Simulation summary

Formula & Symmetry & System & Theory & Remark & Calculated E_g (optical) [eV] & experiment \\
\hline
orthorhombic tin monosulfide & Pnma & using the r2SCAN-rVV10 relaxed structure & r²SCAN with spin-orbit coupling, by independent particles and with the shift to HSE06's gap, where absorption reaches 1 per μm & by direct transitions alone, 0.39 eV above the indirect gap & 1.55 & band gap 1.01 eV (powder, diffuse reflectance spectroscopy) \\
rock-salt rubidium chloride & - & using the r2SCAN-rVV10 relaxed structure & r²SCAN+rVV10 with independent particles and G0W0's gap, where absorption reaches 1 per μm & - & 8.33 & band gap 8.2 eV (NaCl type) \\
bismuth cadmium sulfide Bi2CdS4 & C2/m & using the r2SCAN-rVV10 relaxed structure & G0W0 and the Wannier-Mott model, for the lowest exciton, which may be dark or indirect & estimated for the indirect exciton, with the direct one at 2.15 eV, and with the binding by the Wannier–Mott model & 1.99 & - \\
antifluorite magnesium stannide & Fm-3m & at the r2SCAN geometry & r²SCAN with independent particles and HSE06's gap, where absorption reaches 1 per μm & by direct transitions alone, 1.85 eV above the indirect gap & 2.05 & band gap 0.21 eV (antifluorite, 298 K) \\
In2Na2GeSe6 & Cc & using the r2SCAN-rVV10 relaxed structure & G0W0 and the Wannier-Mott model, for the lowest exciton, which may be dark or indirect & with the binding by the Wannier–Mott model & 2.88 & band gap 2.47 eV (monoclinic) \\
rock-salt sodium chloride & Fm-3m & at the r2SCAN geometry & G0W0 and the Bethe-Salpeter equation, for the lowest exciton, which may be dark or indirect & - & 7.68 & optical gap 7.9 eV (lowest absorption peak) \\
olivine-type Mg2GeSe4 & - & at the r2SCAN geometry & r²SCAN with independent particles and HSE06's gap, where absorption reaches 1 per μm & by direct transitions alone, 0.41 eV above the indirect gap & 2.84 & band gap 2.02 eV (orthorhombic, single crystal) \\
CsSbSe2 & P21/c & using the r2SCAN-rVV10 relaxed structure & r²SCAN+rVV10 with independent particles and HSE06's gap, where absorption reaches 1 per μm & by direct transitions alone, 0.30 eV above the indirect gap & 2.23 & - \\
Bi7O5F11 & C2 & at the r2SCAN geometry & G0W0 and the Bethe-Salpeter equation, for the lowest exciton, which may be dark or indirect & - & 5.35 & band gap 4.05 eV (UV-vis diffuse reflectance) \\
lanthanum lutetium selenide La3LuSe6 & Pnnm & using the r2SCAN-rVV10 relaxed structure & G0W0 and the Wannier-Mott model, for the lowest exciton, which may be dark or indirect & with the binding by the Wannier–Mott model & 1.34 & band gap 1.26 eV (powder, diffuse reflectance) \\
corundum (alumina) & - & at the r2SCAN geometry & r²SCAN with independent particles and r²SCAN's gap, where absorption reaches 1 per μm & - & 7.17 & band gap 8.8 eV (α (sapphire)) \\
KZn4B3O9 & P2/c & at the r2SCAN geometry & G0W0 and the Bethe-Salpeter equation, for the lowest exciton, which may be dark or indirect & - & 5.20 & - \\
B1 magnesium oxide & - & at the r2SCAN geometry & r²SCAN with independent particles and G0W0's gap, where absorption reaches 1 per μm & - & 8.12 & band gap 7.8 eV \\
cesium yttrium zinc selenide CsYZnSe3 & Cmcm & using the r2SCAN-rVV10 relaxed structure & r²SCAN+rVV10 with independent particles and HSE06's gap, where absorption reaches 1 per μm & by direct transitions alone, 0.15 eV above the indirect gap & 3.20 & band gap 2.41 eV ((010) face, optical) \\
Pd(IO3)2 (palladium iodate) & Pbca & using the r2SCAN-rVV10 relaxed structure & r²SCAN+rVV10 with independent particles and HSE06's gap, where absorption reaches 1 per μm & by direct transitions alone, 0.21 eV above the indirect gap & 3.06 & - \\
vacancy-ordered double perovskite cesium tin(IV) iodide & - & using the r2SCAN-rVV10 relaxed structure & r²SCAN+rVV10 with independent particles and HSE06's gap, where absorption reaches 1 per μm & - & 1.26 & - \\